First-principles data

| Formula | Space group | System | Method | Remark | Result | experimental value |
|---|---|---|---|---|---|---|
| PtAuBi2 | R-3m | (11-20) surface, 8.0 Å film | DFT (PBEsol) | - | calculated band gap 0.0 eV | - |
| TaGaSrO5 | C2/c, No. 15 | (110) slab, film thickness 10.4 Å | MACE-MPA-0+D3(BJ) (machine-learned potential) | - | surface formation energy 1.1 J/m2 | - |
| Pt6Ba2GeAs | R-3m, No. 166 | (10-10) slab, film thickness 7.7 Å | DFT (PBEsol) | - | DOS within ~0.2 eV of E_F 0.393 states/eV per atom | - |
| Ti8C5 | R-3m, No. 166 | germanium-for-carbon substitution (site 3 of 3), 1 in every 10 substituted | r2SCAN meta-GGA | doubtful: the average over energy may be far from the value at the Fermi level itself, and can even change the other way | DOS within ~0.4 eV of E_F 0.510 states/eV per atom | - |
| Sn2PbS3 | P-3m1, No. 164 | indium-for-lead substitution, 1 in every 4 substituted | DFT (PBEsol) | - | a-axis lattice constant 4.056 angstrom; c-axis length 10.09 angstrom; avg. dopant–NN distance (6 neighbors) 2.903 angstrom; volumetric strain based on volume per atom -0.991 % | - |
| V2W | P63/mmc | neutral V vacancy (site 2 of 2), 36-atom cell, V-rich | r²SCAN+D3(BJ) | - | E_f 2.8 eV | - |
| Sn2GeSe3 | P3m1, No. 156 | (11-20) slab, film thickness 4.1 Å | DFT (PBEsol) | - | valence band maximum below the vacuum level 4.8 eV | - |
| PdPtGe | P63mc | neutral Pd vacancy, 36-atom cell | r2SCAN meta-GGA | - | mean outward NN displacement Δr around the defect -0.033 angstrom; largest host-atom relaxation distance 0.124 angstrom | - |
| zinc-blende AlAs | - | - | DFT (PBEsol) | - | atomic volume 23 Å³ per atom | volume 22.67 Å³/atom (diffraction) |
| Mg4CsP2As | P4/mmm, No. 123 | germanium-for-arsenic substitution, 1 in every 4 substituted | B1WC | - | calculated widest gap in the density of states around E_F 1.263 eV; calculated ε(lowest unoccupied) − ε(highest occupied) 0.000 eV; net spin magnetization integrated over the cell 1 Bohr magnetons; largest atomic spin magnetic moment 0.199 Bohr magnetons | - |
| PtNi2Ga | I-4m2 | (100) surface, 7.5 Å film | optB88-vdW | doubtful: it includes the strain energy of another functional's geometry | surface formation energy 2.1 J/m2 | - |
| Ga2CuTi6 | P-62m, No. 189 | (10-10) slab, film thickness 6.3 Å | HSEsol | - | DOS within ~0.2 eV of E_F 0.762 states/eV per atom | - |
| AlIr2W | P4/mmm, No. 123 | (110) slab, film thickness 10.0 Å | r²SCAN+SOC | doubtful: it includes the strain energy of another functional's geometry | surface formation energy 3.0 J/m2 | - |
| GaCoZr4 | P4/mcc, No. 124 | neutral zirconium-on-gallium antisite, supercell size: 24 atoms, reference: pure elements | DFT-LDA | doubtful: it includes the strain energy of another functional's geometry | E_f 1.5 eV | - |
| Bi2CsBr7 | P-1, No. 2 | tin-for-bismuth substitution (site 2 of 2), 1 in every 8 substituted | r2SCAN meta-GGA | - | ΔE_sub 0.6 eV | - |
| IrRu2Si3 | P4/mmm, No. 123 | (101) slab, film thickness 5.6 Å | HSE06 hybrid DFT | doubtful | DOS within ~0.2 eV of E_F 0.271 states/eV per atom | - |